Cs4VSe4 (P-43n)
functional: HSE06
computed lowest direct bandgap: 1.94 eV
computed fundamental gap including spin–orbit effects: 1.90 eV

ZrNiBi (F-43m)
functional: r²SCAN
bulk elastic modulus: 115 GPa

Be3TiO5 (P21, No. 4)
functional: r²SCAN
bulk elastic modulus: 159 GPa

Sr4TiTa3O12 (Im-3m, No. 229)
functional: r2SCANh
cell volume per atom: 12.8 Å^3/atom

Ti3Ni20P6 (Fm-3m, No. 225)
functional: PBEsol
spin polarization of the current (negative for minority spin): 0.00 %

AgCdP (F-43m, No. 216)
functional: r2SCAN, with independent particles
Im(ñ) of the film at 248 nm: 2.65
film RI at 248 nm: 2.13

Cu2GeO3 (Cm, No. 8)
functional: HSE06
net magnetization: 0.00 Bohr magnetons per atom

rhombohedral CdTiO3
functional: r2SCANh
cell volume per atom: 11.7 Å^3/atom
observed: volume 11.85 Å³/atom (diffraction)

Cu3TiTe3I (R3m, No. 160), temperature: 300, bands: hse06, carriers: electrons, doping: 19
functional: derived from AMSET without the carriers' screening of phonons (r2SCAN's bands fitted to HSE06's, with spin-orbit coupling), and from the phonons' Boltzmann equation (r2SCAN+rVV10)
peak n-type ZT at 300 K with the calculated lattice thermal conductivity: 0.15

orthorhombic perovskite LaScO3, temperature: 300
functional: HSE06
phonon thermal conductivity in the direction of highest conductivity at 300 K from HSE06 Boltzmann transport calculations: 5.66 W/m-K
average isotopically pure lattice thermal conductivity at 300 K (BTE, HSE06): 5.19 W/m-K
four-phonon scattering fraction for heat-carrying phonons at 300 K (BTE, HSE06): 8.0 %
phonon MFP at 50% of cumulative κL at 300 K from the HSE06 Boltzmann transport equation: 78.8 nm
lattice thermal conductivity along the a axis at 300 K from the Boltzmann transport equation with HSE06: 4.61 W/m-K
lattice thermal conductivity κb at 300 K from HSE06 BTE calculations: 5.28 W/m-K

Ca2LaY5Te8 (C2/m)
functional: r2SCAN+rVV10
cell volume per atom: 30.1 Å^3/atom

Rh3Sn2Bi (P-62m, No. 189)
functional: r²SCAN
mass density: 10.31 g/cm^3
E_hull (compound itself excluded from the hull): 90 meV per atom
cohesive energy: 4.49 eV atom⁻¹
DOS at EF: 0.54 per eV per atom

Ni17O4(AsO6)2(AsO4)4 (P2/m, No. 10)
functional: r2SCAN+U
net magnetization: 0.00 Bohr magnetons per atom

Ge3Te2S6 (Cccm)
functional: r2SCAN+rVV10
net magnetization: 0.00 Bohr magnetons per atom

Ca7Si16O39 (R-3, No. 148)
functional: r²SCAN
formation energy from the elements: -3.08 eV atom⁻¹

LiNdTe5Se (P21/m, No. 11)
functional: r²SCAN
spin polarization of the current (negative for minority spin): 0.00 %
minimum plasma frequency over all directions: 0.23 eV
largest plasma energy ħω_p along any direction: 5.50 eV
ρλ product: 38.9 10⁻¹⁶ Ω m²
resistivity × electron MFP, best axis: 25.0 10⁻¹⁶ Ω m²
rms Fermi velocity: 12.78 10⁵ m/s